Calculated properties

GeBrCl [Pmn2₁]
functional: HSE06
computed direct gap E_g^dir: 2.73 eV

Hf₂ZrO₆ [P3̄m1]
functional: HSE06
computed direct gap E_g^dir: 5.30 eV

K₃CuC₄ [P4₂/mcm]
functional: HSE06
computed direct gap E_g^dir: 3.76 eV

Rb₂NiP₂ [Pnma]
functional: HSE06
computed direct gap E_g^dir: 2.23 eV

BeScAlS₄ [Pnma]
functional: r2SCANh
computed direct gap E_g^dir: 2.60 eV
mass density: 2.74 g/cc
energy relative to the most stable decomposition products: 29 meV atom⁻¹

LuOBr [P213]
functional: HSEsol
computed direct gap E_g^dir: 6.20 eV
mass density: 8.37 g/cc
energy relative to the most stable decomposition products: 178 meV atom⁻¹

Sc₂Sn₃I₈Br₄ [C2/m]
functional: HSE06
computed direct gap E_g^dir: 2.12 eV

Cs₃Al₂F₉ [P6̄m2]
functional: r²SCAN
computed direct gap E_g^dir: 7.48 eV

RuMo2Se4 [P-1]
functional: HSE06
computed direct gap E_g^dir: 0.92 eV
experiment: RuMo2Se4 (Chevrel phase, R-3): band gap = 1.3 eV

Mg₄TiSiO₈ [Pmn2₁]
functional: r2SCANh
computed direct gap E_g^dir: 6.24 eV
mass density: 3.35 g/cc
energy relative to the most stable decomposition products: 45 meV atom⁻¹

La2FeIrO6 [P21/c]
functional: r2SCAN+U
computed direct gap E_g^dir: 1.26 eV

BaCaTi2N4 [P4/nmm]
functional: r²SCAN
computed direct gap E_g^dir: 1.16 eV

NaNbO₃ [P6₃/m]
functional: r²SCAN
computed direct gap E_g^dir: 4.47 eV
experiment: NaNbO3 (Pbcm): smallest direct gap = 4.45 eV (295 K, spectroscopic ellipsometry)

Sr₂FeO₃ [Immm]
functional: r2SCAN+U
computed direct gap E_g^dir: 2.11 eV

Cs₃BiSb₆ [R3c]
functional: HSE06
computed direct gap E_g^dir: 1.71 eV

PbZrF₆ [Cmme]
functional: r²SCAN
computed direct gap E_g^dir: 5.62 eV

Rb₂PdS₆ [P4₂/m]
functional: HSE06
computed direct gap E_g^dir: 2.32 eV

BaSeS [P2₁3]
functional: HSE06
computed direct gap E_g^dir: 2.99 eV

Na₂Gd₂MgS₅ [Cmcm]
functional: PBE
computed direct gap E_g^dir: 1.99 eV

NaLi2As [P63/mmc]
functional: PBE
computed direct gap E_g^dir: 0.84 eV

Li₂Yb₈O₉ [R3̄m]
functional: HSE06
computed direct gap E_g^dir: 0.76 eV

HgF [I4/mmm]
functional: HSE06
computed direct gap E_g^dir: 3.68 eV

CdSiAs₂ [P4̄m2]
functional: HSE06
computed direct gap E_g^dir: 0.25 eV
experiment: CdSiAs2 (I-42d): band gap = 1.52 eV

BOF [Pca2₁]
functional: HSE06
computed direct gap E_g^dir: 11.32 eV